Simulation summary

Mn3FeB3C (space group Pm), +1.6% biaxial strain in the (001) plane
functional: DFT-r2SCAN
net magnetic moment μ: 1.07 μB/atom

Re2PtSe2Te4 (space group P-6m2, no. 187)
functional: vdW-DF
net magnetic moment μ: 0.00 μB/atom

NiPtCoFe (space group Pmmm, no. 47), +0.5% (001) biaxial strain
functional: DFT-r2SCAN
net magnetic moment μ: 1.48 μB/atom
experiment: unstrained Fe0.25Co0.25Ni0.25Pt0.25 (alloy, Fm-3m): saturation moment per atom = 1.464 μB (magnetization isotherm at 50 K)

SnPt2Np2 (space group P4/mbm, no. 127)
functional: PBEsol+SOC
net magnetic moment μ: 1.21 μB/atom

ZnRuMn2C (space group P4/mmm, no. 123)
functional: vdW-DF2
remark: not the ground state
net magnetic moment μ: 1.18 μB/atom

Sn2Cu2CeLa (space group P-6m2, no. 187)
functional: DFT-PBEsol
net magnetic moment μ: 0.11 μB/atom

Bi2GdO4Cl (space group P4/mmm, no. 123), -3% (001) biaxial strain
functional: PBE0
net magnetic moment μ: 0.88 μB/atom

VBBiO (space group P4/nmm)
functional: TM
net magnetic moment μ: 0.44 μB/atom

CoFeSi (space group P3m1, no. 156), +1% (11-20) biaxial strain
functional: DFT-PBEsol
net magnetic moment μ: 0.95 μB/atom

CoTi2 (space group I4/mmm, no. 139), +2.4% uniaxial strain parallel to [110]
functional: HSE03
net magnetic moment μ: 0.16 μB/atom

Mg4MnSe4Te (space group I-4)
functional: PBEsol+U
net magnetic moment μ: 0.50 μB/atom

ReSnS2Se2 (space group P-3m1, no. 164)
functional: MVS
net magnetic moment μ: 0.49 μB/atom

NpO2F2 (space group R-3m)
functional: r2SCAN+D3(BJ)
net magnetic moment μ: 0.20 μB/atom

ZnCo3Mn2 (space group P-3m1, no. 164)
functional: BLYP
net magnetic moment μ: 1.26 μB/atom

NbFeO3 (space group R-3, no. 148)
functional: DFT-HSE06
net magnetic moment μ: 0.60 μB/atom

CoMn4Ta5 (space group P4/mmm, no. 123)
functional: PBEsol+SOC
net magnetic moment μ: 0.15 μB/atom

Pd5V (space group Cmmm, no. 65), -0.8% (100) biaxial strain
functional: SOGGA
net magnetic moment μ: 0.07 μB/atom

Au2NiCo3Mn2N (space group Fmm2, no. 42), -1.5% (001) biaxial strain
functional: r2SCAN+rVV10
net magnetic moment μ: 1.41 μB/atom

RaFe2Bi2 (space group I4/mmm)
functional: DFT-PBEsol
net magnetic moment μ: 0.98 μB/atom

CoNbTaTi (space group F-43m, no. 216), at the lattice parameters of TiTaMoCo
functional: DFT (LDA)
net magnetic moment μ: 0.00 μB/atom

CaCoSb2 (space group P4/nmm)
functional: LDA+SOC
net magnetic moment μ: 0.14 μB/atom

CdI2-type vanadium(IV) telluride, -0.5% uniaxial strain parallel to [0001]
functional: TM
net magnetic moment μ: 0.37 μB/atom

ordered FeNi6In0.5Ga0.5 (space group I4/mmm, no. 139)
functional: DFT-r2SCAN
net magnetic moment μ: 0.78 μB/atom

neptunium mononitride (space group P6_3/mmc, no. 194)
functional: DFT-PBEsol
net magnetic moment μ: 1.52 μB/atom
experiment: NpN (NaCl type, Fm-3m): saturation moment per atom = 0.7 μB

Cr2FeNi3 (space group P4/mmm)
functional: DFT-PBEsol
net magnetic moment μ: 0.58 μB/atom

U2NiZnSn2 (space group P-6m2), +3% biaxial strain in the (0001) plane, other dimensions held
functional: DFT-PBEsol
net magnetic moment μ: 0.89 μB/atom

IrFe3 (space group P4/mmm, no. 123), +3.6% (001) biaxial strain
functional: TM
net magnetic moment μ: 2.26 μB/atom

Al3CrCd2O8 (space group R-3m, no. 166), [11-20]–[0001] shear strain: +2.25%
functional: DFT-r2SCAN
net magnetic moment μ: 0.21 μB/atom

VCl3 (space group C2/c), at 2 GPa
functional: r2SCAN+D3(BJ)
net magnetic moment μ: 0.50 μB/atom

V3S2Te4 (space group P3m1, no. 156)
functional: rev-vdW-DF2
net magnetic moment μ: 0.23 μB/atom

CoFeVGe (space group P4mm, no. 99)
functional: WC
net magnetic moment μ: 0.46 μB/atom
experiment: CoFeVGe (alloy, Im-3m): saturation moment per atom = 0.4481 μB (100 K, magnetization isotherm to 3 T)

alpha-oxygen (O), under uniaxial strain of +2% in the [010] direction, other dimensions fixed
functional: r2SCAN+D3(BJ)
remark: doubtful: a reported test of magnetic order or of stability may not show what is said of it
net magnetic moment μ: 1.00 μB/atom